Simulation summary

WC gives a (110)-oriented orthorhombic KNaPdSe2 surface [Cmc21, orthorhombic] (10.7 Å thick) (remark: doubtful: it includes the strain energy of another functional's geometry) a surface energy of 0.83 J/m2.
PET-MAD-S 1.6 (machine-learned potential) predicts that orthorhombic NaSr3Sb2H [Immm, orthorhombic] has a volume of 29.5 Å³/atom.
PBEsol gives tetragonal HfFeNiSi2 [I-4m2, tetragonal] a volume of 13.2 Å³/atom.
PBEsol gives a (11-20)-oriented hexagonal Sc4InSnC2 surface [P-6m2, hexagonal] (6.6 Å thick) (remark: doubtful) a density of states within about 0.2 eV of the Fermi level of 0.396 states/eV per atom.
HSE06 predicts that a (311)-oriented Si surface (13.1 Å layer with hydrogen surface passivation) has a calculated smallest direct gap of 1.891 eV and a surface energy relative to the bulk and H2 molecules of 0.350 J/m². As measured, bulk Si (Fd-3m) has a smallest direct gap of 3.4 eV (298 K, at Γ).
r2SCAN gives V_{Se}⁰ (next to 6 Sc) in monoclinic CaSc4Se5 [C2/m, monoclinic] (30-atom cell, μ_i = μ_i(pure element)) (remark: doubtful: it includes the strain energy of another functional's geometry) a formation energy of 4.16 eV.
PBEsol gives cubic Nb8Mn3Fe5 [Pm-3m, cubic] an elastic constant C44 of 59.12 GPa, a highest zone-centre vibration of the computed cell of 274.5 cm⁻¹, a largest spin moment on one atom of 1.162 μB, an energy of mixing from NbMn and NbFe in the Pm-3m structure of 10.17 meV/atom, a Poisson's ratio (Hill average) of 0.362 and a longitudinal speed of sound in a polycrystal of 5.979 km/s.
PBEsol predicts that a (001)-oriented tetragonal VW2 surface [I4/mmm, tetragonal] (4.6 Å thick) has a density of states within about 0.2 eV of the Fermi level of 1.484 states/eV per atom.
PBEsol+SOC gives Co_{Fe} (site 2 of 2) in tetragonal UFe8Al4 [I4/mmm, tetragonal] (doped with 6.25% cobalt) (remark: doubtful: differences from other cells or methods may come from unequal k-meshes, smearings or other settings) a net spin moment of the cell of 20.62 μB.
r2SCAN predicts that trigonal Li3AcBi2 [P-3m1, trigonal] has a volume of 26.0 Å³/atom.
rev-vdW-DF2 predicts that Si_{Ge}⁰ (14-fold site) in monoclinic Ta2WGe3Si3 [C2, monoclinic] (27-atom cell, μ_i = μ_i(pure element)) (remark: doubtful: it includes the strain energy of another functional's geometry) has a formation energy of -0.65 eV.
SevenNet-0 (machine-learned potential) predicts that Si_{i}⁰ in orthorhombic CoNi3Si8 [Cmmm, orthorhombic] (24-atom cell, μ_i = μ_i(pure element)) has a formation energy of 3.54 eV.
HSE06 gives a (101)-oriented tetragonal Ge4Si surface [I41/amd, tetragonal] (11.8 Å layer with hydrogen surface passivation) a calculated smallest direct gap of 1.453 eV and a surface energy relative to the bulk and H2 molecules of 0.258 J/m². As measured, Si0.2Ge0.8 (hexagonal (lonsdaleite, 2H) random alloy, P63/mmc) has a band gap of 0.57 eV (nanostructure, 4 K, photoluminescence).
HSE06 gives Pb_{Ag} in tetragonal AgHg2AlS4 [I-42m, tetragonal] (site fraction 1/5) (remark: doubtful: it includes the strain energy of another functional's geometry) a substitution energy of 1.14 eV.
r2SCAN predicts that V_{Br}⁰ (site 6 of 6) in triclinic CsLi2YBr6 [P1, triclinic] (periodic cell with 30 atoms) has a net spin moment of the cell of 1 μB and a largest spin moment on one atom of 0.171 μB.
HSE06 predicts that a (100)-oriented monoclinic Sn2Te5 surface [C2/m, monoclinic] (11.7 Å thick) has a mean distance to the nearest neighbour of 2.837 Å, a distance between the film's outermost nuclei of 9.127 Å and a shortest distance between two atoms of 2.788 Å.